Simulation summary

When GaAlP2 (P-4m2) (-1.6% biaxial strain in the (100) plane) is calculated with GGA-PBEsol, the cell parameter along the c axis is 5.363 Å, the mass density is 3.318 g/cm^3, the ⟨dNN⟩ is 2.337 Å, the shortest bond length from Ga to its first coordination sphere is 2.336 Å, the longest Ga–X distance (X = first-shell neighbor) is 2.352 Å and the perpendicular strain ε⊥ along the (100) normal is 1.036 %.

When KLiMoO4 (Cm) is calculated with GGA-PBE, the volume is 17 A^3/atom.

When Na2CrV2O8 (Pba2) is calculated with PBE+U, the E_f is -2.2 eV per atom.

We ran optB88-vdW on RbZn4As3 (P4/mmm) and found that its volume is 23 A^3/atom. Measurements on RbZn4As3 (P4/mmm) find a volume of 22.52 Å³/atom (200 K, diffraction).

When a free-standing 2D crystal of TaNbS2Se2 (uniaxially strained by +2% along a shortest lattice vector) is calculated with GGA-PBEsol, the workfunction is 5.0 eV.

When ZrSiO4 (P2) is calculated with vdW-DF-cx (remark: doubtful: it includes the strain energy of another functional's geometry), the E_f is -2.9 eV per atom. As measured, ZrSiO4 (zircon, I41/amd) has a formation enthalpy of -3.5125 eV/atom (298 K).

When ZrSnS2Se2 (P-3m1) is calculated with MACE-MPA-0 (machine-learned potential) (remark: doubtful: it includes the strain energy of another functional's geometry), the E_f is -0.9 eV per atom.

When Heusler TiFe2Sn (ε_biax = -0.8% in the (001) plane) is calculated with PET-OMat-S (machine-learned potential), the E(ε) − E(0) is 1.904 meV/atom and the direction-averaged in-plane stress σip (positive for tension) is -2.767 GPa.

When Ge2HfZrO6 (P4/mmm) is calculated with GGA-PBEsol, the calculated min. direct gap is 1.422 eV.

We ran GGA-PBE on ordered Hf0.5Ti0.5O2 (Pmn2_1) (+3.38% shear deformation between [001] and [010]) and found that its calculated band-gap energy is 3.4 eV. Experiment gives Hf0.5Ti0.5O2 (orthorhombic, Pbcn) an optical gap of 3.42 eV (film, annealed, indirect allowed transition, XPS Hf:Ti 0.38:0.62, optical absorption).

When TaNbW2C4 (P2/m) is calculated with PET-OMat-S (machine-learned potential), the bulk elastic modulus is 327 GPa.

We ran PET-OMat-S (machine-learned potential) on VCoSi2 (P4/mmm) and found that its Hill-averaged shear modulus GH is 37.17 GPa, its modulus of elasticity (Hill average) is 104.4 GPa, its Poisson's ratio (Voigt–Reuss–Hill average) is 0.404, its polycrystalline P-wave velocity is 6.294 km s⁻¹, its transverse acoustic velocity vT in polycrystalline form is 2.525 km s⁻¹ and its Debye temperature from elastic constants is 373.8 K.

When YPt2InP (P4/nmm) is calculated with PET-MAD-S 1.6 (machine-learned potential) (remark: without LO-TO splitting), the top zone-centre optical mode is 308 cm^-1.

When HfSi3O8 (Immm) is calculated with PBE0@PBE, the calculated band-gap energy is 6.4 eV.

When a sheet of MoTe2 is calculated with LDA, the calculated min. direct gap is 1.250 eV.

When a free-standing 2D crystal of Zn2NBr (+1% in-plane biaxial strain) is calculated with PBEsol+SOC, the calculated min. direct gap is 0.597 eV.

When ordered Ta0.5Nb0.5P (Pc) is calculated with GGA-PBEsol, the cell parameter a is 4.683 Å, the cell length b is 4.683 Å, the cell parameter along the c axis is 6.123 Å, the mass density is 8.989 g/cm^3 and the ⟨dNN⟩ is 2.514 Å.

When ordered Cd0.25Zn0.75O (Cm) (ε_biax = -1% in the (100) plane) is calculated with GGA-PBEsol (remark: doubtful: the gap is so narrow that the bands may be inverted), the me* is 0.06 mₑ.

When Ba3SrMo4O16 (P1) (under biaxial strain of +1.5% in the (010) plane, other dimensions fixed) is calculated with GGA-PBEsol (remark: doubtful), the hole effective mass mh* harmonically averaged over directions is 3.257 mₑ.

When In7P5As2 (R3m) (uniaxially strained by -2.4% along [0001]) is calculated with MACE-MPA-0 (machine-learned potential), the volume is 27 A^3/atom.

When a free-standing 2D crystal of Bi3SbSe6 is calculated with MACE-MPA-0+D3(BJ) (machine-learned potential), the E_f is -0.3 eV per atom.

We ran PET-OMat-S (machine-learned potential) on HfTi7Si8 (Pm) and found that its bulk elastic modulus is 145 GPa.

When Ta3AlC (Pm-3m) is calculated with r²SCAN, the density of states N(E) averaged over approximately EF ± 0.2 eV is 1.274 states/eV per atom, the single-crystal elastic constant C11 is 182.3 GPa, the single-crystal elastic constant C12 is 239.4 GPa and the single-crystal elastic constant C44 is -15.66 GPa.

When ordered AlSe0.5S0.5 (Pmn2_1) (uniaxially strained by +1.6% along [100]) is calculated with HSE06@PBE, the calculated band-gap energy is 2.4 eV.